Calculated properties

Cu2Sb-type MnAlGe (under 10 GPa pressure) was studied in PBEsol, where its volume equals 13.5 Å³/atom. When MnAlGe (P4/nmm) at ambient pressure is measured, the volume is 15.15 Å³/atom (diffraction). Within HSE06+D3(BJ), MgSc2Se4 (R-3m) is found to have a calculated smallest direct gap of 2.757 eV. Experimentally, MgSc2Se4 (Fd-3m) has a band gap of 2.3 eV (powder, optical absorption). Within r2SCAN, Y3GaSe2 (Immm) is found to have a volume of 24.7 Å³/atom. Ti4O (Pm-3m) (constrained to the Zr4O lattice) was studied in TASK, where its density of states within about 0.2 eV of the Fermi level equals 0.758 states/eV per atom. Si7C (I-42m) (under 10 GPa pressure) was studied in sX-LDA, where its calculated smallest direct gap equals 0.537 eV. Within PBEsol, LiYS2 (I-42d) is found to have a volume of 24.8 Å³/atom. Within PBEsol, ordered Ba0.5Sr0.5CaSn (Pmn2_1) is found to have a lowest optical phonon at the zone centre (negative if imaginary) of 57.03 cm⁻¹. SiN (Pnnm) was studied in r2SCAN+D3(BJ), where its highest zone-centre vibration of the computed cell equals 1021 cm⁻¹.